The (11-20) surface of ScPt4Al3 (R-3m) (10.7 Å film) was studied in r2SCAN+rVV10+SOC, where its calculated band gap equals 0.0 eV.
Within HSE06 hybrid DFT, a (100) thin film of titanium tungsten boride (Ti2WB2) (approximately 9 Å thick, indexed in the ordered unit cell, with Zr on the outermost Ti sites) is found to have a calculated band gap of 0.0 eV.
Within r2SCAN meta-GGA, the (11-20) surface of Ga5PAs3Sb (R3m) (6.1 Å film) is found to have a calculated band gap of 0.5 eV.
Within HSE06 hybrid DFT, trigonal hafnium zirconium bismuth phosphide (Hf3ZrBi2P2) (P3m1) is found to have a calculated band gap of 0.0 eV.
Within GW (G0W0@PBEsol), monoclinic Pt2Sn2MoWS12 (C2) is found to have a calculated band gap of 0.5 eV.
the (001) orthorhombic CsClF2 surface (Pnnm) (9.7 Å thick film) was studied in HSE06 hybrid DFT, where its calculated band gap equals 5.8 eV.
Within r2SCAN+D3(BJ), the (110) tetragonal silver aluminate surface (I-42d) (8.7 Å thick film) is found to have a calculated band gap of 1.5 eV. In experiments on bulk AgAlO2 (orthorhombic β, Pna21), the band gap is 2.95 eV.
Within HSE06 hybrid DFT, a (110) slab of tetragonal Sc4Rh5In intermetallic (P4/mmm) (4.5 Å thick film) is found to have a calculated band gap of 0.0 eV.
Within M06-SX, orthorhombic BaSrZnBi2 intermetallic (Cmc2_1) is found to have a calculated band gap of 0.4 eV.
Within TASK, a (001) slab of orthorhombic AgCu intermetallic (Cmmm) (12.4 Å thick film) is found to have a calculated band gap of 0.0 eV.
A (10-10) slab of hexagonal GdCd3 intermetallic (P6_3/mmc) (11.4 Å thick film) was studied in HSE06 hybrid DFT, where its calculated band gap equals 0.0 eV.
tetragonal Sc5RhAu4 intermetallic (P4/mmm) was studied in MS0, where its calculated band gap equals 0.0 eV.
tetragonal CoPtCu intermetallic (P4mm) was studied in HSE06 hybrid DFT, where its calculated band gap equals 0.0 eV.
Within HSE06 hybrid DFT, a (001) film of Sc2N (about 7 Å thick, with Al for the outermost Sc) is found to have a calculated band gap of 0.0 eV.
Within HSE12s, a freestanding sheet of monoclinic InGa5TeSe5 (Cm) (N = 2 layers) is found to have a calculated band gap of 2.2 eV.
A (110) slab of orthorhombic indium aluminum phosphide (In2AlP3) (Cmc2_1) (11.9 Å thick film) was studied in HSE12, where its calculated band gap equals 2.6 eV.
Within HSE06 hybrid DFT, a (100) thin film of YAu intermetallic (roughly 11 Å in thickness, outermost Au sites occupied by Ag) is found to have a calculated band gap of 0.0 eV.
monoclinic Fe2Co3Ga intermetallic (C2/m) was studied in HSE06 hybrid DFT, where its calculated band gap equals 0.0 eV.
the (001) orthorhombic iron monoaluminide surface (Imma) (12.2 Å thick film) was studied in DFT (PBEsol), where its calculated band gap equals 0.0 eV. In the lab, bulk FeAl (Pm-3m) shows a band gap of 0 eV (metallic, no gap).
triclinic Al2SnSi3O11 (P1) was studied in HSEsol, where its calculated band gap equals 4.1 eV.
Within HSE06 hybrid DFT, a (010) slab of monoclinic Ca3Ni2Ga3 intermetallic (C2/m) (6.1 Å thick film) is found to have a calculated band gap of 0.0 eV.
monoclinic ordered Sn0.5Si0.1Ge0.4 (Cm) was studied in HSE06 hybrid DFT, where its calculated band gap equals 0.0 eV.
triclinic Ta5Cu intermetallic (P-1) was studied in DFT (PBEsol), where its calculated band gap equals 0.0 eV.
Within HSE06 hybrid DFT, orthorhombic cadmium actinium oxide (CdAc2O4) (Fmmm) is found to have a calculated band gap of 2.1 eV.